- InGaS3 (Cm), +1.5% biaxial strain parallel to (010): GW (G₀W₀@PBE) computed Eg (direct) 1.924 eV; vs expt.: unstrained InGaS3 (P61): band gap = 2.73 eV (imaging spectroscopic ellipsometry)